Computed values

r²SCAN+D3(BJ) gives Cu2SnGeO6 [Pmm2] (remark: not the ground state) a max. Γ phonon freq. (computed cell) of 794.9 cm-1 and a maximum spin magnetic moment on a single atom of 0.703 μ_B. MACE-MPA-0 (machine-learned potential) predicts that tetragonal InZrSc₂N [P4/mmm, No. 123] has a max. Γ phonon freq. (computed cell) of 400.9 cm-1. r²SCAN predicts that monoclinic CuY₂LaO₆ [Pm, No. 6] has a max. Γ phonon freq. (computed cell) of 666.7 cm-1. r²SCAN predicts that Ca3AlGa2Si2TaO14 [C2] has a max. Γ phonon freq. (computed cell) of 999.0 cm-1 and a ΔH_mix relative to Ca₃Ga₃Si₂TaO₁₄ (P321) and Ca₃Al₃Si₂TaO₁₄ (P321) of 0.326 meV/atom. r²SCAN predicts that rock salt magnesium telluride has a max. Γ phonon freq. (computed cell) of 170.5 cm-1. r²SCAN gives monoclinic Au₂RbKCs₂P₂ [Pm, No. 6] a max. Γ phonon freq. (computed cell) of 302.8 cm-1 and a ΔH_mix relative to CsRbAuP (P21/m) and CsKAuP (P21/m) of 1.332 meV/atom. GGA-PBEsol gives orthorhombic CdZn₃Te₄ [Amm2, No. 38] a max. Γ phonon freq. (computed cell) of 189.2 cm-1 and a ΔH_mix relative to ZnTe (P42/mnm) and CdTe (P42/mnm) of 10.83 meV/atom. GGA-PBEsol predicts that monoclinic Zn₂BeTe₃ [Cc, No. 9] has a max. Γ phonon freq. (computed cell) of 455.9 cm-1. r²SCAN gives rhombohedral strontium orthovanadate [R-3m, No. 166] a max. Γ phonon freq. (computed cell) of 900.0 cm-1. PET-OMat-S (machine-learned potential) gives GdIr2Si2 [I4/mmm] (+1% biaxial strain in the (001) plane) a max. Γ phonon freq. (computed cell) of 447.6 cm-1, an E_strain of 3.660 meV/atom and a direction-averaged in-plane stress σ_ip (positive for tension) of 3.325 GPa. GGA-PBEsol gives trigonal WMoNaK₃O₈ [P3m1, No. 156] a max. Γ phonon freq. (computed cell) of 942.0 cm-1. PET-OMAD-S (machine-learned potential) predicts that chalcopyrite cadmium germanium diarsenide has a max. Γ phonon freq. (computed cell) of 256.1 cm-1. PET-MAD-S 1.6 (machine-learned potential) gives HfTiZr2N [Pmmm] a max. Γ phonon freq. (computed cell) of 575.3 cm-1 and a ΔH_mix relative to Hf₂Zr₂N (P4/mmm) and Ti₂Zr₂N (P4/mmm) of -9.978 meV/atom. SevenNet-0+D3(BJ) (machine-learned potential) predicts that CsLi2Cl3 [Immm] (remark: doubtful: it relaxed to a cell whose proportions differ from the given one's by over 8%) has a max. Γ phonon freq. (computed cell) of 355.1 cm-1. GGA-PBEsol predicts that MgAgAs-type NiLuSb has a max. Γ phonon freq. (computed cell) of 196.4 cm-1. r²SCAN predicts that KTlPbI4 [Cm] has a max. Γ phonon freq. (computed cell) of 106.0 cm-1 and a ΔH_mix relative to Tl₂PbI₄ (C2/m) and K₂PbI₄ (C2/m) of -0.046 meV/atom. HSE predicts that NiO [R-3m] (-0.75% uniaxial strain along [11-20]) has a max. Γ phonon freq. (computed cell) of 557.4 cm-1, a maximum spin magnetic moment on a single atom of 1.700 μ_B, an E_strain of 0.463 meV/atom and a stress along the uniaxial loading direction (positive for tension) of -2.079 GPa. Experimentally, unstrained NiO (NaCl type, rhombohedrally distorted, R-3m) has an ordered moment of 1.8 μB (for Ni). GGA-PBEsol predicts that tetragonal CaBa₃H₄N₄ [I4mm, No. 107] has a max. Γ phonon freq. (computed cell) of 3255 cm-1. r²SCAN+D3(BJ) gives monoclinic BiMg₄SbN₆ [Cm, No. 8] a max. Γ phonon freq. (computed cell) of 726.4 cm-1 and a ΔH_mix relative to Mg₂SbN₃ (Cmc21) and Mg₂BiN₃ (Cmc21) of 2.362 meV/atom. r²SCAN predicts that PbB2S4 [I422] has a max. Γ phonon freq. (computed cell) of 778.4 cm-1. PET-OMat-S (machine-learned potential) gives monoclinic PbK₂I₄ [C2/m, No. 12] a max. Γ phonon freq. (computed cell) of 105.7 cm-1. r²SCAN gives monoclinic Cs₃BS₂O [Pm, No. 6] a max. Γ phonon freq. (computed cell) of 1327 cm-1. r²SCAN predicts that orthorhombic Au₂Rb₂SeS₃ [Amm2, No. 38] has a max. Γ phonon freq. (computed cell) of 326.4 cm-1 and a ΔH_mix relative to RbAuS₂ (P4/mbm) and RbAuSe₂ (P4/mbm) of 3.915 meV/atom. r²SCAN predicts that Hg3ZnSeS2Te [Cm] has a max. Γ phonon freq. (computed cell) of 274.1 cm-1 and a ΔH_mix relative to Hg₃ZnS₃Te (R3m) and Hg₃ZnSe₃Te (R3m) of 2.553 meV/atom. MACE-MPA-0 (machine-learned potential) gives orthorhombic NiCo₂Ti [Cmmm, No. 65] a max. Γ phonon freq. (computed cell) of 290.4 cm-1. SG4 gives antiperovskite Ca3PbO [Pm-3m] a max. Γ phonon freq. (computed cell) of 333.8 cm-1. r²SCAN+D3(BJ) predicts that monoclinic Ag₂Li₂SeS [Pm, No. 6] has a max. Γ phonon freq. (computed cell) of 423.8 cm-1. HSE gives monoclinic SnPb₃Ba₂S₆ [C2, No. 5] a max. Γ phonon freq. (computed cell) of 243.2 cm-1. HSE predicts that Sr2Ag2AsPO8 [Amm2] has a max. Γ phonon freq. (computed cell) of 1039 cm-1 and a ΔH_mix relative to SrAgAsO₄ (Cmcm) and SrAgPO₄ (Cmcm) of 3.743 meV/atom. HSE predicts that cubic double perovskite WMnSr₂O₆ [Fm-3m, No. 225] has a max. Γ phonon freq. (computed cell) of 883.6 cm-1 and a maximum spin magnetic moment on a single atom of 4.359 μ_B. As measured, WMnSr2O6 (P21/c) has an ordered moment of 4.54 μB (for Mn, 2.4 K, neutron powder diffraction). r²SCAN predicts that monoclinic PbY₄Ge₇ [Cm, No. 8] has a max. Γ phonon freq. (computed cell) of 232.0 cm-1 and a ΔH_mix relative to YGe₂ (Cmcm) and YPb₂ (Cmcm) of 73.57 meV/atom. HSE predicts that tetragonal Mg₂SiGeSb₄ [I-4, No. 82] has a max. Γ phonon freq. (computed cell) of 340.8 cm-1 and a ΔH_mix relative to MgGeSb₂ (I-42d) and MgSiSb₂ (I-42d) of -0.275 meV/atom.